Formula; Space group; Case; Method; Remark; Result; observed
Pt2GeSi; Pmma; (100) surface, 9.9 Å film; PBEsol; -; density of states within about 0.2 eV of the Fermi level 0.184 states/eV per atom; -
MnTiAsSb; P3m1; -; MACE-MPA-0 (machine-learned potential); -; formation energy -0.41 eV/atom; -
EuIn2As2; P63/mmc; neutral interstitial As (As_i), 30-site supercell; PBEsol; -; largest shift of a host atom 2.135 Å; -
ordered Sb2S1.5Te1.5; P21/m; -; HSE06@PBE; -; theoretical band gap 0.82 eV; -
Li2TaNbO6; R3; neutral Nb vacancy, 40-atom cell; PBE; -; "net spin moment of the cell 5 μB; largest spin moment on one atom 0.844 μB"; -
ordered AlP0.25As0.75; Pmm2; -; PBEsol; doubtful; hole mass (harmonic mean over directions) 0.257 m_e; -
HfSSe; P3m1; isolated sheet, N = 3 layers; LDA; doubtful; ionization energy 5.82 eV; -
ordered Mg0.2Hg0.8Te; I-4m2; -; PET-OMAD-S (machine-learned potential); -; formation energy -0.27 eV/atom; -
ordered Sn0.25Si0.75C; P-43m; neutral Si on the C site (Si_C), 64-atom supercell, elemental reference states; r2SCAN; -; formation energy 3.31 eV; -
WTi3C4; R-3m; B-on-C substitution (B_C) (next to 6 Ti), with 25% boron; PBEsol; -; density of states within about 0.4 eV of the Fermi level 0.374 states/eV per atom; -
ordered In0.5Ga1.5O3; Cm; N-on-O substitution (N_O) (site 1 of 6), with 16.7% nitrogen; HSE06@PBE; -; "theoretical widest gap near the Fermi level 2.355 eV; theoretical gap between filled and empty levels 2.355 eV; net spin moment of the cell 1 μB; largest spin moment on one atom 0.295 μB"; In0.5Ga1.5O3 (alloy): band gap = 4.55 eV (film)
potassium hexafluoroplatinate(IV); P-3m1; O-on-F substitution (O_F), with 16.7% oxygen; r2SCAN; -; "net spin moment of the cell 1 μB; largest spin moment on one atom 0.639 μB"; -
TiPtSi2(010) surface; Pmn21; t_film = 16.4 Å; r2SCAN; -; theoretical band gap 0.00 eV; -
Mo3CoB3; Cmcm; -; r2SCAN; -; density of states within about 0.4 eV of the Fermi level 0.454 states/eV per atom; -
CoNiSi4(11-20) surface; R-3m; t_film = 7.5 Å; LDA; -; "mean distance to the nearest neighbour 2.285 Å; distance between the film's outermost nuclei 5.699 Å; shortest distance between two atoms 2.253 Å"; -
BiSbS3; R3m; isolated sheet, N = 2 layers; HSE06@PBE; doubtful; electron affinity 5.12 eV; -
potassium tetrachloroplatinate(II); P4/mmm; Se-on-Cl substitution (Se_Cl), on 1 of 16 sublattice sites; PBEsol; -; "theoretical widest gap near the Fermi level 1.113 eV; theoretical gap between filled and empty levels 0.185 eV"; -
TaTiCN; P4/mmm; -; AM05; -; density of states within about 0.4 eV of the Fermi level 0.354 states/eV per atom; -
WVS4; P-6m2; neutral S monovacancy (v_S) (next to 3 W), 24-site supercell; rev-vdW-DF2; -; "density of states within about 0.4 eV of the Fermi level 0.379 states/eV per atom; spin polarisation near the Fermi level -15.36 %; net spin moment of the cell 2.886 μB; largest spin moment on one atom 0.670 μB"; -
CrB-type zirconium monosilicide; -; -; MACE-MPA-0 (machine-learned potential); -; volume 17.6 Å³/atom; volume = 17.49 Å³/atom (diffraction)
GaBP2; R3m; Zn atom occupying a B lattice site, +1.6% biaxial strain in the (0001) plane (cubic {111}), 25% Zn substitution; PBE+D3(BJ); -; "theoretical widest gap near the Fermi level 0.353 eV; theoretical gap between filled and empty levels 0.000 eV"; -
Cd2ZnSTe2; P3m1; vanadium-on-Zn substitution, on 1 of 4 sublattice sites; PBEsol; doubtful: the moment doesn't fit the electron count, so bands are partly filled on this k-mesh; "net spin moment of the cell 2.889 μB; largest spin moment on one atom 2.272 μB"; -
W2C; P-31m; -; SCAN; -; density of states within about 0.4 eV of the Fermi level 0.532 states/eV per atom; -
PdNiSi(10-10) surface; P-62m; t_film = 15.8 Å; PBEsol; -; work function 4.81 eV; -